DFT results

crystal  space group  system  method  remark  ΔE<sub>f</sub> [eV per atom]  experimental value
Ti<sub>3</sub>Ni<sub>3</sub>BSi<sub>2</sub>  P-62m, no. 189  -  PBEsol  -  -0.47  -
NiPt  R-3m, no. 166  -  PBEsol  -  -0.05  NiPt (P4/mmm): formation enthalpy = -19 kJ/mol, or -0.096 eV/atom (298 K, calorimetry)
GeBi2S2Te2  R3m  sheet, 1 layer  LDA  -  -0.21  -
In<sub>2</sub>GaTe<sub>2</sub>S<sub>2</sub>  Pm, no. 6  -  PET-OMat-S (machine-learned potential)  -  -0.34  -
IrCo<sub>5</sub>  Cmmm, no. 65  -  MACE-MPA-0 (machine-learned potential)  -  0.04  -
La<sub>3</sub>Ga  Pm-3m, no. 221  -  PBE  -  -0.26  -
SrCaZn<sub>4</sub>P<sub>4</sub>  C2/m, no. 12  -  PW91  doubtful: it includes the strain energy of another functional's geometry  -0.73  -
SnGe<sub>3</sub>Se<sub>4</sub>  Pm-3m, no. 221  -  MACE-MPA-0 (machine-learned potential)  -  -0.25  -
CdZn<sub>3</sub>O<sub>4</sub>  R3m, no. 160  -  LDA  doubtful: it includes the strain energy of another functional's geometry  -1.44  -
LuOs2Si2  I4/mmm  -  PET-OMAD-S (machine-learned potential)  -  -0.64  -
Nb<sub>2</sub>WMo<sub>2</sub>  C2/m, no. 12  -  PET-MAD-S 1.6 (machine-learned potential)  -  -0.04  -
FeCl<sub>3</sub>  P312, no. 149  -  PBEsol  doubtful: it includes the strain energy of another functional's geometry  -0.83  FeCl3 (molysite, R-3): formation enthalpy = -95.8 kcal/mol
HfNbSe<sub>4</sub>  P2/m, no. 10  -  r2SCAN  doubtful: it includes the strain energy of another functional's geometry  -1.18  -
HfSiO<sub>4</sub>  Cmmm, no. 65  -  PBE  -  -2.89  HfSiO4 (hafnon (zircon structure), I41/amd): formation enthalpy = -2050.6 kJ/mol (298 K, drop solution calorimetry)
Ga<sub>3</sub>Al<sub>3</sub>Sb<sub>3</sub>BiAs<sub>2</sub>  Cm, no. 8  -  PBE  -  -0.20  -
rock-salt SnSe  -  -  PBEsol  doubtful: it includes the strain energy of another functional's geometry  -0.44  SnSe (Pnma): formation enthalpy = -91 kJ/mol, or -0.472 eV/atom